First-principles data

LDA run on MgTe in P63/mmc finished: calculated Eg^dir = 0.552 eV [experiment: MgTe (F-43m): band gap = 3.5 eV (quoted in the Experimental column of Table 1)]
LDA run on CoH3Pb in Cmcm finished: min. optical phonon freq. at Γ (imag. as negative) = -31.40 cm-1
PET-OMAD-S (machine-learned potential) run on Al2PAs in P-4m2 (remark: without LO-TO splitting) finished: highest Γ-point phonon frequency = 409 cm-1
vdW-DF2 run on La2NP in R-3m, -4.5% biaxial strain in the (0001) plane, other dimensions held finished: calculated bandgap = 0.00 eV
PET-OMAD-S (machine-learned potential) run on BaS in F-43m finished: volume = 42.3 A^3/atom [experiment: BaS (Fm-3m): volume = 32.58 Å³/atom (diffraction)]
PET-OMat-S (machine-learned potential) run on Co2PtSi6 in P-3m1 finished: formation energy from the elements = -0.45 eV atom⁻¹
PET-OMat-S+D3(BJ) (machine-learned potential) run on Al2Ga6Se7Te in P3m1 finished: volume = 25.1 A^3/atom
PBE run on Cl4InLi in R-3m (remark: without LO-TO splitting) finished: highest Γ-point phonon frequency = 316 cm-1
HSE06@PBE run on Ga2AlSb3 in Pm, -1% uniaxial strain along [001] finished: calculated bandgap = 0.85 eV
SevenNet-l3i5 (machine-learned potential) run on ordered CdSe0.25Te0.75 in R3m finished: relative energy vs. the Pm polymorph = -3.86 meV per atom
LAK run on Al5N6Y in P2/m (remark: doubtful: it includes the strain energy of another functional's geometry) finished: formation energy from the elements = -1.24 eV atom⁻¹
PBE run on AlBiO4 in I-4 finished: calculated Eg^dir = 2.170 eV
PBE+D3(BJ) run on NiO4Pt in C2/m, -2% biaxial strain in the (100) plane finished: lattice constant a = 9.040 Å, cell parameter along the b axis = 2.937 Å, lattice parameter c = 5.064 Å, D_calc = 8.021 g/cm3, mean nearest-neighbour distance = 1.911 Å, minimum first-shell coordination distance d_min of O = 1.878 Å
PBE run on AuCoMn2Sb2 in R3m finished: formation energy from the elements = -0.03 eV atom⁻¹
PBEsol run on BiGeSbTe4 in C2/m, +0.5% biaxial strain in the (010) plane (remark: doubtful: the average over energy may be far from the value at the Fermi level itself, and can even change the other way) finished: density of states within about 0.4 eV of the Fermi energy = 0.442 states/eV per atom
PBE run on NaO6RbTa2 in P4/mmm, on the lattice of KNaTa2O6 finished: shear modulus (VRH average) = 115.1 GPa, E_Hill = 290.0 GPa, elastic stiffness c11 = 438.5 GPa, elastic stiffness c12 = 87.72 GPa, elastic stiffness c13 = 80.26 GPa